MS-B86bl run on Sc2O, film, in (101) orientation,, with a thickness of about 12 Å finished: calculated band gap = 0.00 eV
GAM run on Ba4GeBr4 [C2/m, monoclinic], (010) surface plane, 9.5 Å thin film finished: calculated band gap = 0.27 eV
r2SCAN meta-GGA run on Sc3PdO, film, in (100) orientation,, thickness: approx. 9 Å, indexing: ordered cell, substitution: In for outermost Sc finished: calculated band gap = 0.00 eV
HISS+SOC run on Ba4Sr3Ca2 [C2/m, monoclinic], (100) surface plane, 9.0 Å thin film finished: calculated band gap = 0.00 eV
DFT (PBEsol) run on Ga3Al2N2Sb3 [Cm, monoclinic], (010) surface plane, 3.8 Å thin film finished: calculated band gap = 1.52 eV
HSE06 hybrid DFT run on zinc-blende GaN finished: calculated band gap = 3.04 eV; vs lab value: band gap = 3.3 eV (cubic)
r2SCAN meta-GGA run on Na4SiCN4 [C2/m] finished: calculated band gap = 1.52 eV
rVV10 run on Pd2Se3 [Cmcm], sheet, 2 layers finished: calculated band gap = 0.18 eV
HSE06 hybrid DFT run on Y5Au4Al [P4/mmm], (101) surface, 3.5 Å film finished: calculated band gap = 0.00 eV
HSE06 hybrid DFT run on La3AgO6 [P2/m, monoclinic], (110) surface plane, 12.7 Å thin film finished: calculated band gap = 2.46 eV
r2SCAN meta-GGA run on IrNiCu4Ag [Cm, monoclinic] finished: calculated band gap = 0.00 eV
BEEF-vdW run on Ga2Al2N3P [R3m, rhombohedral] finished: calculated band gap = 0.00 eV
HSE12 run on ScRhAu2 [I4/mmm, tetragonal], (100) surface plane, 3.9 Å thin film finished: calculated band gap = 0.00 eV
HSE06 hybrid DFT run on FeCo8Ni3 [P-31m, trigonal] finished: calculated band gap = 0.00 eV
DFT (PBEsol) run on Nb2Te3 [C2/m], (100) surface, 6.2 Å film finished: calculated band gap = 0.00 eV
r2SCANh run on SrHfO3 [Cmcm, orthorhombic] finished: calculated band gap = 4.68 eV; vs lab value: SrHfO3 (cubic perovskite, Pm-3m): band gap = 6.1 eV
HSE06 hybrid DFT run on Au6CuAl2 [Fmmm, orthorhombic], (001) surface plane, 12.4 Å thin film finished: calculated band gap = 0.00 eV
evGW0@r2SCAN run on HfPt2S6 [R-3, rhombohedral], two-dimensional (2D) nanosheet, number of layers: 1 finished: calculated band gap = 3.35 eV
r2SCAN-L run on RuNi4Ga5 [P4/mmm, tetragonal] finished: calculated band gap = 0.00 eV
DFT-LDA run on RhZnSb [F-43m, cubic], (110) surface plane, 17.1 Å thin film finished: calculated band gap = 0.00 eV
vdW-DF-cx run on VMoS2TeSe [Pm] finished: calculated band gap = 0.00 eV
PBEsol+D3(BJ)-ATM+SOC run on UMoC2 [Pnma, orthorhombic] finished: calculated band gap = 0.00 eV
vdW-DF3-opt2 run on MoPd2Au2 [P-3m1, trigonal], (10-10) surface plane, 7.2 Å thin film finished: calculated band gap = 0.00 eV
HISS run on AgCo2NiF8, film, in (010) orientation,, thickness t ≈ 10 Å (ordered-cell indices) (remark: not the ground state) finished: calculated band gap = 0.44 eV
HSE06 hybrid DFT run on YbNi2Ge2 [I4/mmm, tetragonal], (100) surface plane, 8.0 Å thin film finished: calculated band gap = 0.00 eV; vs lab value: bulk YbNi2Ge2 (I4/mmm): band gap = 0 eV (a metal, no gap)
HSE06 hybrid DFT run on Mg3La [P63/mmc], (0001) surface, 10.5 Å film finished: calculated band gap = 0.00 eV; vs lab value: bulk Mg3La (Fm-3m): band gap = 0 eV (a metal, no gap)
HISS run on RuAl8, film, in (100) orientation,, around 13 Å thick, {110} surface in the parent cubic setting, substitutional Ti on the outermost Al sites finished: calculated band gap = 0.00 eV
HSE06 hybrid DFT run on ScAl4N5 [Imm2, orthorhombic] finished: calculated band gap = 4.04 eV; vs lab value: Sc0.20Al0.80N (wurtzite, P63mc): band gap = 5.4 eV (film, optical absorption)
optPBE-vdW run on Y6Ni2LiCu3Al6 [P-6] finished: calculated band gap = 0.00 eV
BEEF-vdW run on Co2Ge3 [C2/c], (010) surface, 9.9 Å film finished: calculated band gap = 0.00 eV
HSE06+D3 run on Bi2Sb2STe5 [P2/m] finished: calculated band gap = 0.47 eV
HISS run on Ba2IrNiZn6 [R-3m], (10-10) surface, 7.6 Å film finished: calculated band gap = 0.00 eV